Computed values

formula	space group	case	measured	theory	remark	result
AlSiW6	Pm-3	-	-	DFT (PBEsol)	-	softest optical mode frequency at q = 0 (negative if unstable) 116.8 cm-1; dimensionless electron–phonon coupling λ_el-ph 0.530; electronic mean free path ℓ at 300 K 5.751 nm
CSiTi3	Pm-3m	with the lattice vectors of Ti3GaC	-	hybrid DFT (HSE06)	without LO-TO splitting	top zone-centre optical mode 690 cm-1
cubic perovskite BaO3Sn	-	-	band gap 3.1 eV (perovskite)	DFT (PBEsol)	-	computed E_g 0.86 eV
La6MoO12	R-3	4 GPa	-	DFT (PBEsol)	-	softest optical mode frequency at q = 0 (negative if unstable) 87.58 cm-1; average high-frequency dielectric constant 5.107; long-wavelength index of refraction (isotropic average) 2.260; birefringence Δn (n_e − n_o) -0.081
AlIn3N5Sc	R3m	uniaxial strain ε = +1% along [1-100]	-	SevenNet-l3i5 (machine-learned potential)	without LO-TO splitting	top zone-centre optical mode 702 cm-1
CoIO6Sr	P312	-	-	DFT (PBEsol)	-	average electron effective mass 1.94 mₑ
PbSiSn2	I-42d	-	-	PET-OMat-S (machine-learned potential)	-	second-order elastic constant C44 27.96 GPa; highest Gamma-point phonon wavenumber of the calculated cell 304.6 cm-1; ν_H 0.260; longitudinal wave speed c_L in a polycrystal 3.371 km/s; speed of sound (shear waves, polycrystal) 1.920 km/s; Debye characteristic temperature from elastic data 197.2 K
BiLaNa2S4	P2/m	uniaxial strain ε = +1.5% along [100]	-	DFT (r2SCAN)	-	lattice parameter along the a axis 7.200 Å; length of lattice vector b 4.129 Å; c-axis length 7.140 Å; mass density 4.345 g/cm^3; mean NN distance 2.882 Å; shortest center-to-vertex distance in the La coordination polyhedron 2.883 Å
Hf4Mg3Zr2	P-1	-	-	mBEEF	-	near-Fermi-level density of states (DOS, window half-width ≈ 0.4 eV) 0.656 states/eV per atom; mixing energy relative to MgZr2 and MgHf2 in the R-3m structure 3.422 meV/atom
CsAlH4	F-43m	-	CsAlH4 (phase not stated): formation enthalpy -0.285 eV/atom (298 K)	RPA@r2SCAN	-	heat of formation -0.29 eV atom⁻¹
AgAu2In2Ni	C2	-	-	PET-OMat-S (machine-learned potential)	without LO-TO splitting	top zone-centre optical mode 207 cm-1
ordered Ba0.5Sr0.5Bi5	C2/m	-	-	PET-OMat-S (machine-learned potential)	doubtful: it relaxed to a cell whose proportions differ from the given one's by over 8%	softest optical mode frequency at q = 0 (negative if unstable) 16.22 cm-1
r-BN	R3m	-	BN (F-43m): volume 5.91 Å³/atom (diffraction)	DFT (LDA)	-	atomic volume 8.6 Å3/atom
GdPb3	R-3m	-	-	hybrid DFT (HSE06)	-	near-Fermi-level density of states (DOS, window half-width ≈ 0.4 eV) 0.542 states/eV per atom; spin polarization ratio near the Fermi energy 5.42 %; maximum spin magnetic moment on a single atom 7.204 μB
MoN4Sc2	Fddd	-	-	DFT (PBEsol)	-	speed of sound (shear waves, polycrystal) 3.561 km/s; Debye characteristic temperature from elastic data 511.3 K
ordered MoSi0.5Ge0.5	Cmmm	with the lattice vectors of Ti2SiGe	-	OFR2	-	near-Fermi-level density of states (DOS, window half-width ≈ 0.2 eV) 0.910 states/eV per atom; average v_F 4.501 10⁵ m/s
F6LiRu	P312	-	-	DFT (r2SCAN)	-	net magnetization 0.38 μ_B/atom
CuGe3NiO8	Cm	ε_biax = -2.25% in the (100) plane, all other strains zero	-	DFT (PBEsol)	-	maximum spin magnetic moment on a single atom 1.562 μB; avg. in-plane stress (+ = tension) -11.54 GPa
Ca2HgNSb	P4/mmm	-	-	DFT (PBEsol)	-	atomic volume 21.2 Å3/atom
I2LiO4Sb3	Amm2	-	-	SevenNet-l3i5+D3(BJ) (machine-learned potential)	without LO-TO splitting	top zone-centre optical mode 499 cm-1
ScCo2Sn	Fm-3m	-1.5% biaxial strain in the (001) plane	-	DFT (r2SCAN)	-	softest optical mode frequency at q = 0 (negative if unstable) 186.6 cm-1
TaRu7	P-6m2	-	-	DFT (r2SCAN)	-	atomic volume 14.0 Å3/atom
orthorhombic BaSi2	-	uniaxial strain ε = +0.5% along [001]	BaSi2 (orthorhombic, Pnma): highest zone-centre phonon 486 cm⁻¹ (film, Raman microscopy)	DFT (r2SCAN)	without LO-TO splitting	top zone-centre optical mode 506 cm-1
Sc2ZrZn	P4mm	-	-	DFT (PBEsol)	-	near-Fermi-level density of states (DOS, window half-width ≈ 0.2 eV) 1.320 states/eV per atom; average v_F 1.865 10⁵ m/s; shear modulus (VRH average) 31.68 GPa; isotropic Young's modulus in the Voigt–Reuss–Hill (VRH) scheme 83.03 GPa; second-order elastic constant C11 106.8 GPa; second-order elastic constant C12 43.07 GPa
HfFeIrTl	F-43m	-	-	revTPSS	-	atomic volume 16.1 Å3/atom
SSeSn6Te4	P3m1	with the lattice vectors of Ge6SSeTe4	-	rVV10	doubtful	near-Fermi-level density of states (DOS, window half-width ≈ 0.4 eV) 0.169 states/eV per atom
Al3GaTe4	Pm-3m	-	-	DFT (LDA)	-	atomic volume 24.0 Å3/atom
Heusler Co2MnSn	-	uniaxial strain ε = -3% along [110]	-	PBEsol+DMFT	-	computed E_g 0.00 eV
AlNaO8Se2	C2/m	-	-	rMS-RPBEl	-	computed E_g 3.45 eV
LaNaS4Sr2	P2/m	-	-	PET-OMAD-S (machine-learned potential)	-	heat of formation -1.96 eV atom⁻¹
Ge2O6ScTa	Amm2	-	-	DFT (r2SCAN)	-	mass density 5.798 g/cm^3; mean NN distance 1.911 Å; lattice parameter along the a axis 7.905 Å; length of lattice vector b 5.837 Å; c-axis length 5.799 Å; average Ge-site bond length (3 nearest neighbors) 2.008 Å
LaPt2SrZn2	P-3m1	-	-	DFT (PBEsol)	-	second-order elastic constant C44 23.57 GPa; ν_H 0.405; longitudinal wave speed c_L in a polycrystal 3.148 km/s; speed of sound (shear waves, polycrystal) 1.257 km/s; Debye characteristic temperature from elastic data 150.7 K